First-principles data

| Compound | Symmetry | System | Theory | Remark | Result | observed |
|---|---|---|---|---|---|---|
| orthorhombic NaSrNiGa | Cmcm | - | r2SCAN meta-GGA | - | ΔE_f -0.25 eV per atom | - |
| defect chalcopyrite cadmium indium telluride | - | - | r2SCAN+rVV10 with independent particles and r2SCAN+rVV10's gap | - | high-frequency dielectric constant ε_∞ in the independent-particle approximation 9.03; spread of the absorption onset energy E_onset between polarisations 0.14 eV | - |
| rhombohedral Ca2TlN | R-3m | - | DFT-LDA | - | ΔE_f -0.87 eV per atom | - |
| cubic CuAu2Zn | Fm-3m | - | r2SCAN meta-GGA | - | spectral bandwidth of optical hyperbolicity 0.00 eV; CIELAB chroma 31; CIE L* 92; redness (a*) 3; yellowness (b*) 31; lowest plasma energy ħω_p over all polarisations 9.43 eV | - |
| Y3Ru | Pnma | - | a learned potential, quasi-harmonic to first order, on a structure that the potential relaxed and DFT didn't | - | mean linear thermal expansivity at 300 K calculated with a machine-learned force field (MLFF) 9.0 ×10⁻⁶ K⁻¹; average Grüneisen parameter at 300 K from a machine-learning potential 1.15; (∂P/∂T)_V at 300 K from a machine-learned interatomic potential 1.74 MPa/K; MLIP-predicted coefficient of thermal expansion α_a at 300 K 6.5 ×10⁻⁶ K⁻¹; b-axis CTE at 300 K (ML potential) 19.2 ×10⁻⁶ K⁻¹; thermal expansion coefficient along the c axis at 300 K from a machine-learned potential 1.1 ×10⁻⁶ K⁻¹ | - |
| orthorhombic Ag2HgSI2 | Cmc2_1 | - | r2SCAN+rVV10 | - | mean atomic volume 30.6 Å^3/atom | volume 30.60 Å³/atom (diffraction) |
| hexagonal Er5Ga3 | P6_3/mcm | - | r2SCAN meta-GGA | 4f moments left out | maximum local magnetic moment 0.06 μB; magnetization 0.05 T; magnitude of the spin polarisation P at the Fermi energy 0.0 % | - |
| Sr3CaF8 | Pm-3m | - | r2SCAN meta-GGA | - | mean atomic volume 15.5 Å^3/atom | - |
| ScAu2Al | Fm-3m | compare: mixture | BEEF-vdW against the same mixture | - | ΔE vs. competing-phase mixture (BEEF-vdW) -14 meV atom⁻¹ | - |
| AcNbO3 | Pm-3m | - | r2SCAN meta-GGA | - | net spin moment 0.00 μ_B/atom | - |
| tetragonal CsRh2Si2 | I4/mmm | - | r2SCAN+rVV10, from the optical spectrum | - | Drude plasma frequency 3.20 eV | - |
| tetragonal Na2CuSbS4 | I-42m | - | r2SCAN meta-GGA | - | mean atomic volume 21.1 Å^3/atom | - |
| PdH | R3m | - | r2SCAN meta-GGA | - | net spin moment 0.00 μ_B/atom | - |
| SiP2 | P-3m1 | - | time-dependent LDA | - | position of the main maximum of −Im(1/ε) in TD-DFT 20.0 eV | - |
| orthorhombic SrSnSiS4 | Ama2 | - | a fit to the RPA's screening (on r2SCAN's bands) | - | inverse screening radius 1.23 Å⁻¹ | - |
| tetragonal CaPdPtGe2 | I-4m2 | - | r2SCAN meta-GGA | - | theoretical density 8.59 g/cm^3; signed distance to the hull of all other phases (positive above) 23 meV atom⁻¹; cohesive energy 4.69 eV per atom; electronic DOS g(E_F) 0.49 per eV per atom | - |
| hexagonal BaMg2Al3 | P6/mmm | wavelength: 250, thickness: 10 | DFT (PBEsol) | - | lowest plasma energy ħω_p over all polarisations 5.22 eV; intermediate principal plasma energy normalized to the largest 0.99; reflectance R at λ = 250 nm 70 %; Q_LSP (−ε′/ε″) at 250 nm 1.82; CIE L* 86; redness (a*) 0.00 | - |
| orthorhombic Sr2Ge | Pnma | - | r2SCAN+rVV10 | - | ΔE_f -0.67 eV per atom | - |
| Mo3Sb7 | Im-3m | - | r2SCAN meta-GGA | - | ΔE_f 0.00 eV per atom | - |
| rhombohedral Pb2CdTeO6 | R-3 | - | r2SCAN meta-GGA | - | net spin moment 0.00 μ_B/atom | - |
| 3R-copper aluminum oxide | - | - | r2SCAN meta-GGA | - | average hole effective mass (r2SCAN) 2.40 m0; conduction-band density of states effective mass 0.84 m0; electron effective mass in the lightest direction 0.39 m0; maximum directional electron effective mass 1.30 m0; interband spacing to the next-higher band at the electron band edge 4.58 eV; valence-band DOS effective mass 17.53 m0 | hole mass 0.9 m_e (delafossite 3R, single crystal, in the basal plane, 300 K, ARPES) |
| monoclinic Li4CaSn4Te7 | P2_1/m | - | r2SCAN+rVV10 with independent particles and HSE06's gap, where absorption reaches 1 per μm | - | optical absorption edge taken at α = 1 μm⁻¹ 1.01 eV | - |
| rhombohedral LuInSe2 | R-3m | - | r2SCAN+rVV10 | - | ΔE_f -1.44 eV per atom | - |
| tetragonal LaRhGe | I4_1md | - | r2SCAN meta-GGA | - | net spin moment 0.00 μ_B/atom | - |